DFT results

At the DFT (PBE) level, antifluorite Li2S (under 5 GPa) shows a bulk modulus of 59 GPa. Experimentally, Li2S (Fm-3m) at ambient pressure has a bulk modulus of 41 GPa.
At the DFT (PBEsol) level, delta-AuSn shows a resistivity times mean free path, ρλ (in the basal plane) of 10.43 10⁻¹⁶ Ω m² and a resistivity times mean free path, ρλ (along c) of 12.01 10⁻¹⁶ Ω m².
At the DFT (PBEsol) level, Ni3C (P6322) shows a resistivity from phonons at 300 K (in the basal plane) of 18.26 μΩ cm, a resistivity from phonons at 300 K (along c) of 11.77 μΩ cm, an electron-phonon coupling constant λ of 0.261 and an electrons' mean free path at 300 K of 6.523 nm.
At the DFT (PBEsol) level, Ir2RhPt (I4/mmm) (remark: without LO-TO splitting) shows a top optical phonon of 209 cm-1.
At the r2SCAN+D3(BJ) level, rutile GeO2 shows a mean electron mass of 0.26 m_e.
According to PET-OMAD-S (machine-learned potential), AuCu3-type ScGa3 ((111)-plane biaxial strain: -1.5%) (remark: without LO-TO splitting) has a top optical phonon of 263 cm-1.
According to DFT (PBEsol), TiVC2 (P4/mmm) has a bulk modulus of 296 GPa.
At the PET-OMat-S (machine-learned potential) level, NiCuAl (P3m1) shows an elastic constant C44 of 54.88 GPa, a Poisson's ratio (Hill average) of 0.328, a longitudinal speed of sound in a polycrystal of 5.530 km/s, a transverse speed of sound in a polycrystal of 2.799 km/s and an elastic Debye temperature of 403.2 K.
According to HSE06@PBE, NaSnAs (P63mc) (on the lattice of NaSnP) has a calculated band gap of 1.0 eV. Measurements on unstrained NaSnAs (P63mc) find a band gap of 0.65 eV (powder, diffuse reflectance).
At the DFT (PBEsol) level, NaLi2Co3O6 (C2/m) shows a density of 5.084 g/cm³, a mean distance to the nearest neighbour of 1.955 Å, a lattice constant a of 4.933 Å, a lattice constant b of 8.538 Å, a lattice constant c of 5.079 Å and a β of the conventional cell of 109.0 °.
At the LDA+SOC level, antifluorite Li2Se ((001)-plane biaxial strain: +1.5%) shows a hole mass (harmonic mean over directions) of 0.559 m_e.
According to DFT (PBEsol), GaAlP2 (P-4m2) has an elastic Debye temperature of 472.1 K.
At the DFT (LDA) level, GaAl2P2Sb (P3m1) (uniaxial [0001] strain of +3%, laterally clamped) (remark: doubtful: the gap is so narrow that the bands may be crossed or inverted) shows a calculated band gap of 0.1 eV.
At the DFT (PBEsol) level, MgCdSe2 (P3m1) shows an energy of formation of -0.9 eV/atom.
According to GFN1-xTB (tight binding), omega-phase Ti has a volume of 18 Å³/atom. Experiment gives Ti (P63/mmc) a volume of 17.66 Å³/atom (diffraction).
According to DFT (PBEsol), PbTiO3 (P4mm) ((001)-plane biaxial strain: +1%) has a volume of 12 Å³/atom. As measured, unstrained PbTiO3 (P4mm) has a volume of 12.68 Å³/atom (298 K, diffraction).
At the DFT (PBEsol) level, rock-salt SnTe (Fm-3m) (remark: without LO-TO splitting) shows a top optical phonon of 36 cm-1. Experimentally, SnTe (Fm-3m) has a zone-centre TO phonon of 3.2 meV (rock salt, 4 K).
According to DFT (PBEsol), wurtzite AgBr (P63mc) (remark: without LO-TO splitting) has a top optical phonon of 147 cm-1. Measurements on AgBr (Fm-3m) find a highest zone-centre phonon of 85 cm⁻¹ (25 K, far-infrared reflection).
According to DFT (PBEsol), hexagonal ZnS ((0001) in-plane biaxial strain of +3%, no out-of-plane cell relaxation) has an energy relative to the unstrained cell of 16.46 meV/atom and a mean in-plane stress, positive in tension of 4.944 GPa.
At the DFT (r2SCAN) level, B2 RuSi shows a volume of 12 Å³/atom.
At the DFT (r2SCAN) level, hexagonal diamond Si (+1% [11-20] uniaxial strain) shows a lattice constant a of 3.832 Å, a lattice constant c of 6.329 Å, a density of 2.304 g/cm³, a mean distance to the nearest neighbour of 2.351 Å, a shortest distance from Si to its first shell of neighbours of 2.351 Å and a longest distance from Si to its first shell of neighbours of 2.370 Å. When unstrained Si (diamond, Fd-3m) is measured, the density is 2.32 g/cm³ (99.95% purity). When unstrained Si (δ, hP4, P63/mmc) is measured, a = 3.8, c = 6.28 Å (metastable, decompressed from β-Si).
At the PET-OMat-S (machine-learned potential) level, MgZnO2 (P-6m2) (+2% uniaxial strain along [1-100], other dimensions held) shows an energy relative to the unstrained cell of 2.641 meV/atom and a uniaxial stress, positive in tension of 3.574 GPa.
At the PBE+SOC level, SrNa (Pm-3m) shows an energy of formation of 0.0 eV/atom.
At the hybrid DFT (HSE06) level, InGa2As3 (I-4m2) shows a calculated band gap of 0.9 eV.
At the DFT (PBE) level, ScAlN2 (R-3m) ((0001)-plane biaxial strain: -0.8%) shows a calculated smallest direct gap of 2.560 eV.
According to RPBE, Ti2CGe MAX phase (P63/mmc) has a volume of 14 Å³/atom.
According to PW91, HfB2 (P6/mmm) (in the unit cell of TiB2) has a density of states within about 0.2 eV of the Fermi level of 0.090 states/eV per atom.
According to DFT (LDA), wurtzite AlN (P63mc) (at 4 GPa) has a calculated smallest direct gap of 4.365 eV. Measurements on AlN (wurtzite, P63mc) at ambient pressure find a band gap of 6.2 eV (300 K, direct).
According to WC, c-BP ((001)-plane biaxial strain: -2.4%) has a mean electron mass of 0.30 m_e. In the lab, unstrained BP (zincblende, F-43m) shows an electron mass of 0.67 m_e (300 K).
At the DFT (PBEsol) level, YScAlN3 (P3m1) (-2% biaxial strain in the (0001) plane) shows a shear modulus (Hill average) of 139.1 GPa, a Young's modulus (Hill average) of 347.1 GPa, an elastic constant C11 of 418.2 GPa, an elastic constant C12 of 152.5 GPa and an elastic constant C13 of 111.0 GPa.
At the DFT (r2SCAN) level, LaZn (R-3m) shows a volume of 26 Å³/atom. In the lab, LaZn (Pm-3m) shows a volume of 26.37 Å³/atom (diffraction).
According to DFT (PBE), TiMoN (P3m1) has an energy of formation of -1.0 eV/atom.